Computed values

According to PET-OMat-S (machine-learned potential), ordered CdTe0.25Se0.75 (P-43m) has a volume of 31 Å3/atom.

At the DFT (PBEsol) level, titanium monosilicide (Cmmm) (+0.8% biaxial strain in the (010) plane) shows a minimum optical phonon frequency ω_min at the Γ point (imaginary modes negative) of 156.5 cm^-1.

According to DFT (PBEsol), Fe3Pt2Ni3 (Pmmm) (+0.5% biaxial strain in the (010) plane) has a lattice constant a of 3.651 Å, a cell length b of 3.645 Å, a c of 7.266 Å, a ρ of 12.60 g cm⁻³, a mean nearest-neighbour distance of 2.570 Å and a minimum first-shell distance around Pt of 2.567 Å.

According to DFT (PBEsol), rock-salt stannous selenide (Fm-3m) has a volume of 26 Å3/atom. In the lab, it shows a volume of 27.27 Å³/atom (diffraction).

According to HSE06@PBE, AuCl (P42/ncm) has a calculated band gap of 2.8 eV.

At the MACE-MPA-0 (machine-learned potential) level, RuFeTe4 (P2/m) (+2% uniaxial strain along [010]) shows a volume of 23 Å3/atom.

According to r2SCAN meta-GGA, Mn3Al (I4/mmm) (-1% biaxial strain in the (001) plane) has a calculated band gap of 0.0 eV.

At the PET-OMat-S (machine-learned potential) level, NbV3Si4 (Pmmm) shows a bulk modulus K of 167 GPa.